GFN1-xTB (tight binding) run on monoclinic Al2 As1 Ga2 P2 Sb1 (space group Cm), -1.5% isotropic strain within the (100) plane finished: average volume per atom = 22.7 Å³/atom
DFT (PBE) run on hexagonal Hf1 N1 (space group P63/mmc), under uniaxial strain of +0.8% in the [0001] direction finished: average volume per atom = 11.7 Å³/atom [experimental value: unstrained Hf1 N1 (Fm-3m): volume = 11.53 Å³/atom (diffraction)]
DFT (r2SCAN) run on B2 RuSi, +1.5% isotropic strain within the (110) plane finished: average volume per atom = 12.6 Å³/atom
rSCAN run on trigonal Ge3 Si1 (space group P3m1), -0.75% isotropic strain within the (0001) plane finished: average volume per atom = 21.9 Å³/atom
DFT (r2SCAN) run on B4N3P (space group Cm) finished: average volume per atom = 7.3 Å³/atom
PET-OMat-S+D3(BJ) (machine-learned potential) run on monoclinic In1 N6 Sc2 Y3 (space group P2/m) finished: average volume per atom = 13.1 Å³/atom
PET-OMat-S (machine-learned potential) run on cubic double perovskite Ba2CaOsO6 finished: average volume per atom = 15.1 Å³/atom [experimental value: volume = 14.60 Å³/atom (diffraction)]
DFT (PBEsol) run on Y-123 (YBa2Cu3O7), -3% isotropic strain within the (010) plane finished: average volume per atom = 12.5 Å³/atom [experimental value: unstrained YBa2Cu3O7 (Pmmm): volume = 13.30 Å³/atom (diffraction)]
DFT (PBEsol) run on orthorhombic Ge3 Pt8 Si1 (space group Pmm2) finished: average volume per atom = 15.2 Å³/atom
MACE-MPA-0 (machine-learned potential) run on orthorhombic O6 Pb2 Ti1 Zr1 (space group Pmm2), Pm starting geometry finished: average volume per atom = 14.7 Å³/atom
DFT (r2SCAN) run on alumotantite (AlTaO4), +1.6% isotropic strain within the (010) plane finished: average volume per atom = 10.2 Å³/atom [experimental value: unstrained AlTaO4 (Pbcn): volume = 10.06 Å³/atom (diffraction)]
DFT (PBEsol) run on orthorhombic Ge5 Si4 Sn1 (space group Imm2), -1% isotropic strain within the (001) plane finished: average volume per atom = 22.2 Å³/atom
PET-OMat-S (machine-learned potential) run on tetragonal TlInTe2 finished: average volume per atom = 34.9 Å³/atom [experimental value: volume = 32.38 Å³/atom (diffraction)]
PET-OMat-S (machine-learned potential) run on B2 MgAg, external pressure of 12 GPa finished: average volume per atom = 16.1 Å³/atom [experimental value: MgAg (Pm-3m) at ambient pressure: volume = 16.85 Å³/atom (diffraction)]
DFT (PBEsol) run on orthorhombic O6 Si2 Sn1 (space group C222) finished: average volume per atom = 16.1 Å³/atom
PET-MAD-S 1.6 (machine-learned potential) run on Nb7Co6 μ phase finished: average volume per atom = 14.2 Å³/atom
PET-OMat-S (machine-learned potential) run on cubic Cu2 Ni1 Sn1 (space group F-43m) finished: average volume per atom = 13.8 Å³/atom [experimental value: Cu2 Ni1 Sn1 (Fm-3m): volume = 13.26 Å³/atom (diffraction)]
r2SCAN+SOC run on rhombohedral Bi1 Li7 O6 (space group R3) finished: average volume per atom = 9.8 Å³/atom
PET-OMat-S (machine-learned potential) run on hexagonal C2 W1 Zr1 (space group P-6m2), -2% isotropic strain within the (0001) plane finished: average volume per atom = 11.5 Å³/atom
SevenNet-0 (machine-learned potential) run on Zr2Ti2VN5 (space group R-3m) finished: average volume per atom = 10.6 Å³/atom
PET-OMAD-S (machine-learned potential) run on NbP (space group I41md), +0.8% uniaxial strain along [110] finished: average volume per atom = 15.6 Å³/atom
DFT (PBEsol) run on Ge5Sn3 (space group Pm) finished: average volume per atom = 27.0 Å³/atom
DFT (PBE) run on hexagonal CdTe (space group P63mc) finished: average volume per atom = 35.9 Å³/atom [experimental value: CdTe (F-43m): volume = 34.01 Å³/atom (diffraction)]
SevenNet-0 (machine-learned potential) run on hexagonal Cu5 In3 (space group P-6m2) finished: average volume per atom = 16.4 Å³/atom